Q: What does rVV10 give for iridarsenite (iridium diarsenide)?
A: The ΔH_f is -0.4 eV per atom.

Q: What does BEEF-vdW give for zinc-blende aluminium nitride (remark: without LO-TO splitting)?
A: The highest optical phonon frequency at Γ is 639 cm-1.
Experimentally, AlN (F-43m) has a highest zone-centre phonon of 646 cm⁻¹ (film, infrared spectroscopic ellipsometry).

Task: estimate the rev-vdW-DF2 result for trippkeite (copper(II) metaarsenite).
Answer: volume per atom 15 A^3/atom
In the lab, CuAs2O4 (P42/mbc) shows a volume of 14.69 Å³/atom (diffraction).

Q: What does PBEsol give for L12 Pd3La (space group Pm-3m, #221)?
A: The volume per atom is 18 A^3/atom.
Experiment gives Pd3La (Pm-3m) a volume of 18.98 Å³/atom (diffraction).

Task: estimate the optB88-vdW result for cubic Laves phase Rh2Gd.
Answer: cell length a 7.560 angstrom
In the lab, it shows a = 7.514 Å (C15 Cu2Mg type).

Q: What does HSE06 give for C49 zirconium disilicide?
A: The volume per atom is 17 A^3/atom.
When it is measured, the volume is 16.79 Å³/atom (diffraction).

Task: estimate the RPBE result for molybdenum boron carbide (Mo2BC) (space group Cmcm, #63).
Answer: ΔH_f -0.2 eV per atom

Task: estimate the rev-vdW-DF2 result for MgCr2O4 (space group Cmcm).
Answer: ΔH_f -2.3 eV per atom
Measurements on MgCr2O4 (picrochromite, Fd-3m) find a formation enthalpy of -1783.6 kJ/mol (298.15 K).

Q: What does BLYP give for In3Lu5 (space group P6_3/mcm, #193)?
A: The ΔH_f is -0.3 eV per atom.

Q: What does BLYP give for SnGa2GeS6 (space group Fdd2, #43)?
A: The volume per atom is 28 A^3/atom.
When SnGa2GeS6 (Fdd2) is measured, the volume is 23.79 Å³/atom (298 K, diffraction).

Q: What does PBE+D3 give for wurtzite-stannite MgCu2SiS4?
A: The volume per atom is 18 A^3/atom.
As measured, it has a volume of 18.83 Å³/atom (293 K, diffraction).

Q: What does r2SCAN+rVV10 give for CaCl2-type calcium dibromide (space group Pnnm, #58)?
A: The volume per atom is 32 A^3/atom.
In experiments on it, the volume is 32.74 Å³/atom (diffraction).

Q: What does HSE06 give for Sn2K2S5 (space group C2/c, #15) (on the r2SCAN+rVV10 structure)?
A: The calculated bandgap energy is 2.4 eV.
When it is measured, the band gap is 2.36 eV (monoclinic).

Q: What does PET-MAD, Reuss's bound at 300 K, on a structure that the potential relaxed and DFT didn't give for Ti3GeC2 (space group P63/mmc)?
A: The bulk modulus is 170 GPa.
When it is measured, the bulk modulus is 169 GPa (sound velocities).

Task: estimate the RPBE result for BaGa2Si2O8 (space group C2/c).
Answer: ΔH_f -2.4 eV per atom

Q: What does vdW-DF-cx give for chernovite (yttrium orthoarsenate)?
A: The cell length a is 7.058 angstrom and the c is 6.298 angstrom.
As measured, it has a = 7.044, c = 6.248 Å (zircon).

Task: estimate the r²SCAN result for B1 lithium chloride (on the r2SCAN+rVV10 structure).
Answer: electronic part of the relative permittivity (ε_el) 2.85
When it is measured, the electronic permittivity is 2.75 (optical).

Task: estimate the PBEsol result for 1T-TiSe2 (space group P-3m1).
Answer: cell length a 3.471 angstrom and c 5.965 angstrom
Measurements on TiSe2 (P-3m1) find a = 3.54 Å.

Task: estimate the PBE+D3 result for scheelite-type lead molybdenum oxide (remark: D3 may have made this false).
Answer: cell length a 5.463 angstrom and c 12.155 angstrom
Experiment gives PbMoO4 (I41/a) a = 5.435, c = 12.11 Å (wulfenite).

Task: estimate the PBE+D3 result for GGG (Gd3Ga5O12) (space group Ia-3d, #230).
Answer: volume per atom 12 A^3/atom
In experiments on Gd3Ga5O12 (Ia-3d), the volume is 11.87 Å³/atom (diffraction).

Q: What does SCAN give for D022 VAl3 (space group I4/mmm)?
A: The ΔH_f is -0.3 eV per atom.
When it is measured, the formation enthalpy is -111 kJ/mol (at 298 K, by calorimetry).

Task: estimate the vdW-DF2 result for RbYTe2O6 (space group Pnma, #62).
Answer: cell length a 14.064 angstrom, b 6.199 angstrom and c 8.940 angstrom
When it is measured, a = 13.728, b = 6.041, c = 8.632 Å (298 K, diffraction, on the paper's own axes).

Q: What does PBE0 give for potassium metatantalate (KTaO3) (space group Pm-3m, #221)?
A: The polycrystalline shear modulus G is 137 GPa, the aggregate Young's modulus is 339 GPa, the isotropic Poisson's ratio is 0.235, the elastic modulus C11 is 468 GPa, the elastic modulus C12 is 85.4 GPa and the elastic modulus C13 is 85.4 GPa.
Experimentally, it has a shear modulus of 124 GPa, a Young's modulus of 316 GPa, a Poisson's ratio of 0.27, a C11 of 431 GPa (cubic, single crystal, 298 K) and a C12 of 103 GPa (cubic, single crystal, 298 K).

Task: estimate the r2SCAN+rVV10 result for Ba2CoWO6 (space group Fm-3m).
Answer: energy required to separate the solid into free neutral atoms 6.18 eV per atom